DFT results

MoNb2 (P-3m1) by PBEsol (remark: without LO-TO splitting) => top optical phonon 211 cm-1
Al3GaO8Zn2 (Cm) by SevenNet-l3i5 (machine-learned potential) (remark: without LO-TO splitting) => top optical phonon 724 cm-1
CoNiAl2 (P3m1) by MACE-MPA-0 (machine-learned potential) (remark: without LO-TO splitting) => top optical phonon 351 cm-1
Bi2Se2Te, 2D sheet, in-plane ε_xx = ε_yy = +2% by r2SCAN (remark: without LO-TO splitting) => top optical phonon 163 cm-1
NbV (Cmmm) by PBE (remark: without LO-TO splitting) => top optical phonon 226 cm-1
CdMnS2 (Cm) by PET-OMat-S+D3(BJ) (machine-learned potential) (remark: without LO-TO splitting) => top optical phonon 312 cm-1
GaMnPt (F-43m), same cell size and shape as MnPtSb by PBEsol (remark: without LO-TO splitting) => top optical phonon 154 cm-1
Cd3MgS2Se2 (Cmm2) by r2SCAN (remark: without LO-TO splitting) => top optical phonon 325 cm-1
MoTe2, 2D sheet by PBEsol (remark: without LO-TO splitting) => top optical phonon 296 cm-1
α-Sn, uniaxial strain ε = +0.8% along [001] by GFN1-xTB (tight binding) (remark: without LO-TO splitting) => top optical phonon 215 cm-1; vs measured: Sn (alpha (diamond cubic), Fd-3m): highest zone-centre phonon = 196.7 cm⁻¹ (film, 300 K, Raman mapping)
MoN2Ti (P63/mmc) by PET-OMAD-S (machine-learned potential) (remark: without LO-TO splitting) => top optical phonon 645 cm-1
GaInO6Sc2 (R3), uniaxial strain ε = +3% along [1-100] by PBEsol (remark: without LO-TO splitting) => top optical phonon 624 cm-1
HfZrTi2Si4 (Pm) by PET-OMAD-S (machine-learned potential) (remark: without LO-TO splitting) => top optical phonon 425 cm-1
HfGe3Si2N8 (Pm) by MACE-MPA-0 (machine-learned potential) (remark: without LO-TO splitting) => top optical phonon 860 cm-1
Al2BaO6Ti (P4/mmm) by MACE-MPA-0 (machine-learned potential) (remark: without LO-TO splitting) => top optical phonon 895 cm-1
ordered Hf0.5Zr0.5O2 (P-4m2), -0.75% isotropic strain within the (001) plane by LDA (remark: without LO-TO splitting) => top optical phonon 683 cm-1
Br3HgSr (R3c) by vdW-DF-C09 (remark: without LO-TO splitting) => top optical phonon 140 cm-1
B2AsSb (P3m1) by PET-OMAD-S (machine-learned potential) (remark: without LO-TO splitting) => top optical phonon 652 cm-1
C3Hf2Mo2N (R3m) by PET-MAD-S 1.6 (machine-learned potential) (remark: without LO-TO splitting) => top optical phonon 626 cm-1
ZrSn3S8 (R-3m), +0.75% biaxial strain in the (0001) plane by r2SCAN (remark: without LO-TO splitting) => top optical phonon 331 cm-1
BaSrHfTiO6 (P4/nmm) by SevenNet-0 (machine-learned potential) (remark: without LO-TO splitting) => top optical phonon 842 cm-1
CNSc6Y2 (Fm-3m) by PET-OMat-S (machine-learned potential) (remark: without LO-TO splitting) => top optical phonon 291 cm-1
H2O2Zn, 2D sheet by r2SCAN (remark: without LO-TO splitting) => top optical phonon 3867 cm-1
cubic BaSnO3 (Pm-3m), started as Amm2 by PBEsol (remark: without LO-TO splitting) => top optical phonon 605 cm-1; vs measured: highest zone-centre phonon = 723 cm⁻¹ (cubic perovskite, single crystal, LO3 mode, flux-grown, far-IR spectroscopy)
hcp Ni (P63/mmc), ε_biax = -2.4% in the (11-20) plane, all other strains zero by CHGNet 0.3.0 (machine-learned potential) (remark: without LO-TO splitting) => top optical phonon 325 cm-1
β-N2SZr2, [1-100], [11-20] shear strain component = +2.25% by LDA (remark: without LO-TO splitting) => top optical phonon 643 cm-1
O4SiTi (P-421m) by PBE (remark: without LO-TO splitting) => top optical phonon 834 cm-1
AgF6TiTl2 (Fm-3m) by PBE (remark: without LO-TO splitting) => top optical phonon 477 cm-1
cassiterite (O2Sn), -1.2% isotropic strain within the (110) plane by r²SCAN+D3(BJ) (remark: without LO-TO splitting) => top optical phonon 798 cm-1; vs measured: unstrained O2Sn (rutile, P42/mnm): highest zone-centre phonon = 776 cm⁻¹ (B2g Raman)
Mn2Rh3Ni3 (P-4m2) by MACE-MPA-0 (machine-learned potential) (remark: without LO-TO splitting) => top optical phonon 232 cm-1
HfO4Sn (P-4m2) by SevenNet-0 (machine-learned potential) (remark: without LO-TO splitting) => top optical phonon 667 cm-1
2H-Se2W, -0.5% isotropic strain within the (0001) plane by PBE+D3(BJ) (remark: without LO-TO splitting) => top optical phonon 307 cm-1; vs measured: unstrained Se2W (P63/mmc): highest zone-centre phonon = 310 cm⁻¹ (resonant Raman scattering)